VSe2 (space group P-3m1), sheet, 1 layer | DFT-PBE | work function: 4.88 eV; vs experimental value: VSe2 (P-3m1): work function 5 eV (film, 1 layer, 300 K, synchrotron photoemission)
PZT 50/50 (space group P4mm) | PW91 | volume: 14.1 Å³ per atom
ordered Al0.75In0.25 (space group Pm-3m) | DFT (r2SCAN) | formation energy: 0.18 eV per atom
Ta2HfC3 (space group Immm), (001) facet, 19.2 Å film | DFT-PBE | work function: 4.19 eV
iridium(III) bromide (space group C2/m), two-dimensional structure, 2 layers | SevenNet-0+D3(BJ) (machine-learned potential) | cleavage energy: 0.29 J/m²
Ti2FeS4 (space group C2/m) | DFT-PBEsol | shortest distance between two atoms: 2.251 Å
Si2CGe (space group P3m1), (11-20) surface, 3.4 Å film | DFT-PBEsol | mean distance to the nearest neighbour: 1.920 Å | distance between the film's outermost nuclei: 2.862 Å | shortest distance between two atoms: 1.768 Å
Al5W (space group P6_322) | optB88-vdW | density of states within about 0.4 eV of the Fermi level: 0.181 states/eV per atom
AlN, (10-10) film, about 14 Å thick, with In for the outermost Al | PW91 | ionization energy: 4.74 eV
GaAl2PAs2 (space group Imm2), (010) surface, 18.0 Å film | DFT-PBE | surface energy: 0.74 J/m²
PdCs2I6 (space group I4/mmm), (100) facet, 13.8 Å film | DFT-PBE | calculated band gap: 0.51 eV
AlGa2P2As (space group P3m1), (11-20) facet, 5.9 Å film | RPBE | electron affinity: 4.82 eV
cadmium germanium arsenide, (110)-cut slab, about 8 Å thick (on the ordered crystal's own axes), with Bi for the outermost As | DFT-PBEsol | ionization energy: 4.42 eV
Hg3ZnSe2Te2 (space group Cm) | DFT (LDA) | volume: 29.1 Å³ per atom
ordered Mg0.625Hg0.375 (space group P6_3/mcm), neutral V_Mg defect (5-fold site), 32-atom cell, Mg-rich | DFT-PBE | formation energy: 1.00 eV
monoclinic cobalt diarsenide, (010) facet, 8.7 Å film | r2SCAN+rVV10 | work function: 5.03 eV